Calculated properties

According to B3LYP, Ni2SiO4 (nickel(II) orthosilicate) (Fd-3m, cubic) has a spin magnetic moment of Ni of 1.69 Bohr magnetons. Experiment gives Ni2SiO4 (Pnma) an ordered moment of 2.08 μB (for Ni, the larger of two sites' moments, at 2 K, by neutron diffraction, on a powder).

At the vdW-DF2 level, Ni2P (P-62m) shows a spin magnetic moment of Ni of 0.00 Bohr magnetons.